{"formula": "trigonal Te", "sg": "P3121", "xc": "r2SCAN+D3(BJ)", "cell volume per atom [Å³/atom]": 34.0, "experimental value": "volume 33.99 Å³/atom (diffraction)"}
{"formula": "CrNbN₂", "sg": "P4/mmm, #123", "xc": "HSE06", "net magnetic moment μ [μB/atom]": 0.65}
{"formula": "FeCo₆Ni", "sg": "Pm, #6", "xc": "PET-OMat-S (machine-learned potential)", "shear modulus (VRH average) [GPa]": 88.42, "Young's modulus (Voigt–Reuss–Hill average) [GPa]": 226.8}
{"formula": "Ga2S2Se", "sg": "Imm2", "case": "+2.4% biaxial strain in the (100) plane, other dimensions held", "xc": "PBE", "remark": "without LO-TO splitting", "highest optical phonon frequency at Γ [1/cm]": 323}